Calculated properties

When cubic perovskite RbUO3 is calculated with r2SCAN+U, the volume is 16.3 Å³/atom. Experiment gives it a volume of 16.15 Å³/atom (diffraction).
We ran r2SCAN+rVV10 on ZrMo2O8 (C2/m) and found that its volume is 14.3 Å³/atom. Measurements on ZrMo2O8 (C2/c) find a volume of 13.00 Å³/atom (diffraction).
When V3W (Fm-3m) is calculated with DFT-r2SCAN, the largest atomic moment is 0.96 μB, the magnetisation is 0.00 T, the size of the spin polarisation at Fermi level is 0.00 % and the lead of parallel spins over the best other order is -15 meV per magnetic atom.
We ran r2SCAN's bands fitted to HSE06's (with spin-orbit coupling) on chalcopyrite-type ZnSnP2 (temperature: 600, bands: hse06, carriers: electrons, doping: 19) and found that its band gap of the bands used, in HSE06 with spin-orbit coupling is 1.65 eV.